DFT results

Compound; Space group; System; Theory; Remark; Result; observed
coesite (silicon(IV) oxide); -; +1.6% biaxial strain in the (010) plane; HSE06; -; V/N 11.9 Å^3/atom; unstrained SiO2 (C2/c): volume 11.38 Å³/atom (diffraction)
CrAl3; I4/mmm; +1% uniaxial strain along [001]; MACE-MPA-0 (machine-learned potential); not the ground state; "total energy per atom referenced to zero strain 0.585 meV per atom; uniaxial stress (tension positive) 1.266 GPa"; -
Fe6PtPdMn2; P4mm; -; PBEsol; doubtful; magnetization M 1.15 μB/atom; -
Ga4TiO8; C2/m; at 2 GPa; r2SCAN; -; V/N 11.1 Å^3/atom; -
Y2AgCd; P4/mmm; -; LDA; -; "mean density of states in a window of roughly ±0.2 eV centred on EF 1.009 states/eV per atom; mean magnitude of the group velocity on the Fermi surface 2.791 10⁵ m/s"; -
Sr6TeS4Se; C2/m; at 0.5 GPa; r2SCAN; doubtful; me* 0.41 mₑ; -
SrTi3O7; P21/m; +1% uniaxial strain along [100]; HSE06; -; computed electronic band gap 4.01 eV; -
NiPt3Te4; Fmmm; +2% biaxial strain in the (001) plane; HSE06; -; mean density of states in a window of roughly ±0.2 eV centred on EF 0.079 states/eV per atom; -
TaGeAs; P4/nmm; -; r2SCAN; -; V/N 16.9 Å^3/atom; -
EuPd5; P6/mmm; +0.5% biaxial strain in the (0001) plane; PET-OMat-S (machine-learned potential); -; V/N 18.8 Å^3/atom; -
NbNi4Pd2Zn; P-4m2; -; MACE-MPA-0 (machine-learned potential); -; "GH 79.33 GPa; polycrystalline Young's modulus (Hill) 206.8 GPa; elastic stiffness constant C11 260.8 GPa; elastic stiffness constant C12 150.0 GPa; elastic stiffness constant C13 133.8 GPa; elastic stiffness constant C33 229.9 GPa"; -
Ru2CoAl4; R-3m; -; optB86b-vdW; -; V/N 14.2 Å^3/atom; -
WMo2ReS8; -; two-dimensional structure, -2% uniaxial strain along a shortest lattice vector; PBEsol; -; "mean density of states in a window of roughly ±0.2 eV centred on EF 0.554 states/eV per atom; total energy per atom referenced to zero strain 2.876 meV per atom; 2D uniaxial stress σ (positive in tension) -1.565 N/m"; -
ordered Hf0.75Ti0.25P; P-6m2; -; BEEF-vdW; doubtful: it includes the strain energy of another functional's geometry; heat of formation -1.24 eV/atom; -
C18H10Cl2O2Te2; P21/c; -; mTASK; -; computed electronic band gap 1.50 eV; -
tungsten(IV) oxydichloride; C2/m; -; rev-vdW-DF2; -; V/N 19.1 Å^3/atom; -
RbFe2F5; Imma; -; r2SCAN; -; largest on-site spin moment 3.730 μB; -
Ba2CdAs2; Ibam; on the lattice of Ba2MgAs2; HSE06; -; computed electronic band gap 1.28 eV; -
YGaSe3; Pnma; -; r2SCAN; -; V/N 23.1 Å^3/atom; -
Zr4HfWN6; C2/m; -; HSE06; -; computed electronic band gap 0.00 eV; -
Fe2Pt3Al; Cmmm; spins alternating (100) planes; MS0; -; "mean density of states in a window of roughly ±0.4 eV centred on EF 0.612 states/eV per atom; largest on-site spin moment 2.903 μB"; -
Ga2NAs; R3m; -; rSCAN; -; computed electronic band gap 0.00 eV; -
monoclinic Cu2SiS3; -; +3% biaxial strain in the (001) plane; r2SCAN+D3(BJ)-ATM; -; me* 0.24 mₑ; -
Fe5CoNi; Cm; -; PBEsol; -; heat of formation 0.02 eV/atom; -
YTaN2O; C2/m; -; PBEsol; -; "structural energy difference relative to the Fmmm form -16.09 meV per atom; direction-averaged hole mass mh (harmonic mean) 0.341 mₑ"; -
dicobalt nitride; Pbcn; -; PBEsol; -; heat of formation -0.05 eV/atom; -
Au6In5; C2/m; -4.5% uniaxial strain along [100]; r2SCAN; -; "lattice constant a 27.50 Å; b 4.580 Å; c-axis length 3.693 Å; density 12.56 g/cm^3; mean nearest-neighbor separation 2.729 Å; shortest bond length from Au to its first coordination sphere 2.715 Å"; -
Sc3SiS2; Immm; +0.5% biaxial strain in the (001) plane; LDA; -; computed electronic band gap 0.00 eV; -
TiS; P63/mmc; -; HSE06; -; "mean density of states in a window of roughly ±0.2 eV centred on EF 0.349 states/eV per atom; mean magnitude of the group velocity on the Fermi surface 3.254 10⁵ m/s"; -
Fe3Ni2; R-3m; -; MACE-MPA-0 (machine-learned potential); -; heat of formation 0.04 eV/atom; -
selenious anhydride; I41/amd; -; optB88-vdW; -; V/N 14.3 Å^3/atom; SeO2 (P42/mbc): volume 14.65 Å³/atom (173 K, diffraction)
Gd3NiAl3Ge2; P-62m; -; MACE-MPA-0 (machine-learned potential); -; lowest zone-center optical phonon frequency (negative if imaginary) 88.88 cm⁻¹; -